DFT results

According to SCAN, NbV in Pm-3m, No. 221 (remark: without LO-TO splitting) has a highest phonon wavenumber at q = 0 (without LO–TO splitting) of 255 cm-1. According to MACE-MPA-0+D3(BJ) (machine-learned potential), Ga2SeTe in R3m, No. 160 ((0001) plane strained biaxially by -2.25%) (remark: without LO-TO splitting) has a highest phonon wavenumber at q = 0 (without LO–TO splitting) of 274 cm-1. At the PET-OMat-S (machine-learned potential) level, O6SnWYb in P4mm, No. 99 (remark: without LO-TO splitting) shows a highest phonon wavenumber at q = 0 (without LO–TO splitting) of 843 cm-1. At the DFT (PBEsol) level, willemite-II N4Si3 (remark: without LO-TO splitting) shows a highest phonon wavenumber at q = 0 (without LO–TO splitting) of 921 cm-1. As measured, N4Si3 (P63/m) has a highest zone-centre phonon of 1047 cm⁻¹ (Raman). According to AM05, CuNiZn2 in Pmmm, No. 47 (remark: without LO-TO splitting) has a highest phonon wavenumber at q = 0 (without LO–TO splitting) of 252 cm-1. According to SevenNet-l3i5 (machine-learned potential), AsCl6CuK2 in Fm-3m, No. 225 (remark: without LO-TO splitting) has a highest phonon wavenumber at q = 0 (without LO–TO splitting) of 272 cm-1. At the SevenNet-l3i5 (machine-learned potential) level, GeHfO4 in R-3m, No. 166 (remark: without LO-TO splitting) shows a highest phonon wavenumber at q = 0 (without LO–TO splitting) of 565 cm-1. At the MACE-MPA-0 (machine-learned potential) level, Zr7Co6 in R-3m (remark: without LO-TO splitting) shows a highest phonon wavenumber at q = 0 (without LO–TO splitting) of 203 cm-1. According to rigid-ion Morse (force field), Ba3GeO5 in I4/mcm, No. 140 (remark: without LO-TO splitting) has a highest phonon wavenumber at q = 0 (without LO–TO splitting) of 882 cm-1. At the PET-OMat-S (machine-learned potential) level, NiCuIn4 in I422 (remark: without LO-TO splitting) shows a highest phonon wavenumber at q = 0 (without LO–TO splitting) of 177 cm-1. At the SevenNet-l3i5 (machine-learned potential) level, Ba2FeI6 in Fm-3m, No. 225 (remark: without LO-TO splitting) shows a highest phonon wavenumber at q = 0 (without LO–TO splitting) of 119 cm-1. According to Tersoff (force field), Ge3Si in P-3m1, No. 164 (+1.6% [0001] uniaxial strain) (remark: without LO-TO splitting) has a highest phonon wavenumber at q = 0 (without LO–TO splitting) of 425 cm-1. According to DFT (PBEsol), alpha-CsCl in Pm-3m (+1.5% biaxial strain in the (001) plane) (remark: without LO-TO splitting) has a highest phonon wavenumber at q = 0 (without LO–TO splitting) of 86 cm-1. In experiments on CsCl (Pm-3m), the highest zone-centre phonon is 101 cm⁻¹ (film, far-infrared transmission). At the MACE-MPA-0 (machine-learned potential) level, O6PbSrZr2 in I-42m, No. 121 ((001) plane strained biaxially by +1.5%) (remark: without LO-TO splitting) shows a highest phonon wavenumber at q = 0 (without LO–TO splitting) of 752 cm-1. At the PET-OMAD-S (machine-learned potential) level, B3N5Sb2 in R3m, No. 160 (remark: without LO-TO splitting) shows a highest phonon wavenumber at q = 0 (without LO–TO splitting) of 1142 cm-1. At the PBE+D3(BJ) level, wurtzite AsGa ((0001) plane strained biaxially by +2.4%) (remark: without LO-TO splitting) shows a highest phonon wavenumber at q = 0 (without LO–TO splitting) of 260 cm-1. Experimentally, AsGa (P63mc) has a highest zone-centre phonon of 267 cm⁻¹ (nanostructure, Raman scattering at room temperature).